First-principles data

- IrFe4Ru4 (I4/mmm, #139): optPBE-vdW total magnetic moment per atom 0.56 Bohr magnetons per atom
- Zr3VS8 (R-3m, #166): r²SCAN+D3(BJ) total magnetic moment per atom 0.08 Bohr magnetons per atom
- RbCdSbBr5Cl (P1, #1): GGA-PBEsol average high-frequency dielectric constant 3.647, long-wavelength index of refraction (isotropic average) 1.910
- Mg2Y3Sc (P4/mmm, #123), (1 0 1) facet, 3.5 Å thick: r²SCAN average distance from each atom to its closest neighbor 3.256 Å, slab thickness d between the centres of the outermost atoms 2.716 Å, shortest interatomic distance d_min 3.121 Å
- spinel CdIn2O4, Zn(In), 1 out of 16: DFT-LDA total spin magnetic moment of the cell 1 μB, maximum local spin moment 0.110 μB
- Ca3Sc2HfAs6 (C2/m, #12), Hf(As)⁰ (site 2 of 2), 36-atom host supercell, chemical potentials taken from the elemental phases: DFT-LDA (remark: doubtful: it includes the strain energy of another functional's geometry) ΔEf 2.34 eV
- Rb2LiIrH6 (P-3m1, #164): revTPSS calculated energy gap 3.58 eV
- ReB2-type RuB2, (10-10) facet, 7.5 Å thick: DFT-LDA calculated energy gap 0.00 eV [measured: bulk RuB2 (orthorhombic layered, puckered boron honeycomb, Pmmn): band gap 0 eV (metallic, no gap)]
- Sc2Pt3Sn (P-3m1), (10-10) surface, 4.0 Å film: vdW-DF3-opt2 vacuum work function 4.04 eV
- MgSnF6 (R-3), (11-20) surface, 13.3 Å film: OFR2 electron affinity 4.41 eV
- LaRhSb2 (C2/m, #12), Sb(i)⁰, cell size N_atoms = 32: GGA-PBEsol near-Fermi-level density of states (DOS, window half-width ≈ 0.4 eV) 0.629 states/eV per atom
- Sn3SiSe8 (C222, #21): MACE-MPA-0 (machine-learned potential) highest phonon frequency at q = 0 for the cell used in the calculation 378.0 cm^-1
- MgGa2Al2 (I4/mmm, #139), (1 0 0) facet, 10.3 Å thick: HISS (remark: doubtful: it includes the strain energy of another functional's geometry) surface energy σ 0.85 J m-2
- theta-Al2O3 (C2/m): PBEsol0 calculated maximum gap around the Fermi energy 7.245 eV, calculated ε(lowest unoccupied) − ε(highest occupied) 7.245 eV [measured: band gap 7.4 eV (θ)]
- LaFeIrSi2 (I-4m2), Ca substituting for La, 1 in 5: r²SCAN+rVV10+SOC near-Fermi-level density of states (DOS, window half-width ≈ 0.4 eV) 0.506 states/eV per atom
- InGa6As7 (Cm, #8): r²SCAN a-axis lattice constant 7.014 Å, lattice parameter b 4.048 Å, lattice parameter c 23.32 Å